| crystal | space group | case | functional | remark | result | lab value |
|---|---|---|---|---|---|---|
| chalcopyrite copper indium sulfide | - | - | DFT (r2SCAN) | - | cell volume per atom 21.2 Å3/atom | volume = 21.04 Å³/atom (diffraction) |
| HfZr2S2Se4 | P3m1 | +1.5% biaxial strain in the (0001) plane, other dimensions held | HSE06+D3(BJ) | - | theoretical energy band gap 0.99 eV | - |
| Zn3Se2Te | P3m1 | - | DFT (r2SCAN) | without LO-TO splitting | maximum zone-center phonon frequency (no LO-TO splitting) 238 cm^-1 | - |
| Cu<sub>2</sub>Zn<sub>3</sub> | P-3m1, no. 164 | - | PET-OMAD-S (machine-learned potential) | without LO-TO splitting | maximum zone-center phonon frequency (no LO-TO splitting) 242 cm^-1 | - |
| Ba<sub>2</sub>SrZn<sub>3</sub>O<sub>6</sub> | C2, no. 5 | - | AM05 | - | mixing energy relative to BaZnO<sub>2</sub> and SrZnO<sub>2</sub> in the P3121 structure 1.523 meV atom⁻¹ | - |
| TaWS<sub>3</sub>Se | P3m1, no. 156 | - | DFT (LDA) | - | formation enthalpy -0.99 eV/atom | - |
| ordered CsGeTe<sub>0.5</sub>Se<sub>0.5</sub>S<sub>2</sub> | P1, no. 1 | - | WC | doubtful | orientationally averaged effective hole mass (harmonic average) 3.160 m0 | - |
| CsRb<sub>2</sub>AuC<sub>4</sub>N<sub>4</sub> | Cc, no. 9 | - | PET-MAD-S 1.6 (machine-learned potential) | - | S-wave velocity of the polycrystalline material 1.156 km s⁻¹; Debye temperature (elastic) 135.2 K | - |
| LaTaN<sub>2</sub>Te | P4mm, no. 99 | - | PET-OMat-S (machine-learned potential) | - | lowest optical phonon frequency at Γ (imaginary shown as negative) 75.96 cm^-1 | - |
| K3YLu2Te6 | C2/m | - | DFT (r2SCAN) | - | cell volume per atom 34.9 Å3/atom | - |
| MnCoZn<sub>4</sub> | P4/mmm, no. 123 | - | DFT (r2SCAN) | doubtful | cell volume per atom 13.4 Å3/atom | - |
| vanadium disulfide (VS<sub>2</sub>) | R3m, no. 160 | ε_[1-100] = -1.2%, uniaxial | HSE06+D3(BJ) | - | cell volume per atom 16.1 Å3/atom | - |
| Ag2HgGeSSe3 | Cm | - | PET-OMat-S (machine-learned potential) | - | formation enthalpy -0.21 eV/atom | - |
| Na<sub>2</sub>AgCl<sub>3</sub> | Immm, no. 71 | biaxial ε<sub>∥</sub> = +2%, (001) plane | DFT (r2SCAN) | - | cell volume per atom 22.3 Å3/atom | - |
| potassium hexachloroniobate(V) (KNbCl<sub>6</sub>) | R-3, no. 148 | pressurized to 8 GPa | GAM | - | lowest optical phonon frequency at Γ (imaginary shown as negative) 94.31 cm^-1; one-third of the trace of the high-frequency dielectric tensor 4.616; zero-frequency electronic refractive index (directional average) 2.148; optical anisotropy Δn (n<sub>e</sub> − n<sub>o</sub>) 0.001 | - |
| TiV3O6 | R3 | - | DFT-PBEsol | doubtful | cell volume per atom 9.6 Å3/atom | - |
| CsGeFBr2 | P21/m | - | DFT (r2SCAN) | - | orientationally averaged effective hole mass (harmonic average) 1.103 m0 | - |
| SbAsO4 | I41/a | - | WC | - | electron effective mass m* 0.58 m0 | - |
| ordered ZnSe<sub>0.25</sub>Te<sub>0.75</sub> | R-3m, no. 166 | - | DFT-PBEsol | - | formation enthalpy -0.21 eV/atom | - |
| Cd<sub>2</sub>YSbO<sub>6</sub> | R3, no. 146 | - | DFT (LDA) | - | cell volume per atom 12.8 Å3/atom | - |
| TlGaF<sub>6</sub> | R-3, no. 148 | - | DFT-PBEsol | - | static dielectric constant 7.9 | - |
| Au<sub>3</sub>NbSe<sub>2</sub>STe | Cm, no. 8 | - | revTPSS | doubtful: it includes the strain energy of another functional's geometry | mixing energy relative to Au<sub>3</sub>NbSe<sub>3</sub>Te and Au<sub>3</sub>NbS<sub>3</sub>Te in the R3m structure -1.342 meV atom⁻¹ | - |
| Zr<sub>2</sub>Ir<sub>3</sub>Ga<sub>2</sub> | R-3m, no. 166 | - | mBEEF | - | DOS within ~0.2 eV of E<sub>F</sub> 0.271 states/eV per atom | - |
| ordered Ag<sub>2</sub>SnSTe<sub>0.5</sub>Se<sub>1.5</sub> | P1, no. 1 | - | DFT (r2SCAN) | - | formation enthalpy -0.27 eV/atom | - |
| ordered CsMgP<sub>0.5</sub>As<sub>0.5</sub> | P4mm, no. 99 | - | PET-OMAD-S (machine-learned potential) | - | formation enthalpy -0.67 eV/atom | - |
| CuSnBi | F-43m, no. 216 | pressurized to 1.5 GPa | GAM | - | lowest optical phonon frequency at Γ (imaginary shown as negative) 81.93 cm^-1 | - |
| InAl<sub>5</sub>P<sub>6</sub> | R3, no. 146 | - | PET-OMat-S (machine-learned potential) | - | lowest optical phonon frequency at Γ (imaginary shown as negative) 83.41 cm^-1 | - |
| ordered Ba<sub>2.5</sub>Sr<sub>0.5</sub>OSe<sub>2</sub> | C2/m, no. 12 | - | SevenNet-l3i5 (machine-learned potential) | - | formation enthalpy -2.14 eV/atom | - |
| HfMoTi<sub>2</sub>Si<sub>4</sub> | Pm, no. 6 | - | PET-OMat-S (machine-learned potential) | - | bulk modulus 160 GPa | - |
| Sc<sub>3</sub>SiC | Pm-3m, no. 221 | - | hybrid DFT (HSE06) | doubtful: it includes the strain energy of another functional's geometry | formation enthalpy -0.79 eV/atom | - |
| Mg4Si3GeN8 | P1 | +2.4% uniaxial strain along [010], other dimensions held | PET-OMAD-S+D3(BJ) (machine-learned potential) | - | strain energy 5.524 meV atom⁻¹; uniaxial tensile stress (negative in compression) 6.796 GPa | - |
| YV2Ga2 | I4/mmm | at 15 GPa | DFT (r2SCAN) | - | cell volume per atom 15.7 Å3/atom | - |